Simulation summary

Crystal  Space group  System  Theory  Result  experiment
Cu₂LiP₂  I4/mmm  -  DFT (PBEsol)  heat of formation -0.36 eV per atom  -
3C-SiC  F-43m  -2% biaxial strain in the (001) plane  PBE+D3  average volume per atom 10.2 Å^3/atom  unstrained SiC (F-43m): volume = 10.35 Å³/atom (diffraction)